Calculated properties

At the PET-MAD-S 1.6 (machine-learned potential) level, P1 Pd6 Sb2 in #189 shows a volume of 16.5 Å³ per atom. According to SevenNet-0 (machine-learned potential), Ti2 W1 in #11 has a volume of 16.5 Å³ per atom. According to r2SCAN, Ag1 Cu1 Mn4 Pt2 in #21 (remark: not the ground state) has a volume of 15.0 Å³ per atom. According to LDA, Sr2PbSnO in P4/mmm has a volume of 24.8 Å³ per atom. According to HSE06, At1 Ca1 H1 O1 in #12 has a volume of 22.7 Å³ per atom. At the r2SCAN level, Ni6 Se1 Sn1 Te1 in #107 shows a volume of 14.4 Å³ per atom. At the PBEsol level, Ge2 Sc2 Se5 in #8 shows a volume of 22.8 Å³ per atom. According to MACE-MPA-0 (machine-learned potential), YMo2W2Cu3O12 in C2/m has a volume of 11.6 Å³ per atom. According to SevenNet-l3i5 (machine-learned potential), D022 VNi$_{3}$ in #139 has a volume of 11.1 Å³ per atom. Experiment gives it a volume of 11.14 Å³/atom (diffraction). At the PET-MAD-S 1.6 (machine-learned potential) level, Fr1 K2 Nb1 O4 in #121 shows a volume of 22.2 Å³ per atom. At the SevenNet-0 (machine-learned potential) level, Ni1 Ru1 Sc1 Si2 in #119 shows a volume of 15.0 Å³ per atom. At the PET-OMat-S (machine-learned potential) level, Pt1 Zn8 in #139 shows a volume of 14.8 Å³ per atom. At the PBEsol level, Al4In3GaN8 in Cm (remark: doubtful: it relaxed to a cell whose proportions differ from the given one's by over 8%) shows a volume of 12.4 Å³ per atom. According to r2SCAN, Cd1 Hg1 S3 Zn1 in #9 has a volume of 23.4 Å³ per atom. According to PBEsol, C54-titanium disilicide has a volume of 13.8 Å³ per atom. Measurements on it find a volume of 14.14 Å³/atom (diffraction). According to MACE-MPA-0 (machine-learned potential), 12R-Ba$_{4}$ZrRu$_{3}$O$_{12}$ has a volume of 14.7 Å³ per atom. At the PET-OMAD-S (machine-learned potential) level, Ga1 H6 K3 in #225 shows a volume of 15.2 Å³ per atom. According to r2SCAN, B2 Ba2 Mg1 S6 in #12 has a volume of 22.7 Å³ per atom. At the r2SCAN+rVV10 level, Cu1 Fe2 Hf3 in #123 shows a volume of 15.6 Å³ per atom. At the r2SCAN level, Au4 Cd1 Se8 Si2 Zn1 in #6 shows a volume of 25.2 Å³ per atom. According to r2SCAN+D3(BJ), HfNiBi in Pmma has a volume of 21.6 Å³ per atom. At the PBEsol level, Sc5HfAg4 in P4/mmm shows a volume of 19.9 Å³ per atom. At the PBEsol level, Ca1 P4 in #14 shows a volume of 22.6 Å³ per atom. According to r2SCAN, In1 Sb1 Sn2 in #122 has a volume of 35.8 Å³ per atom.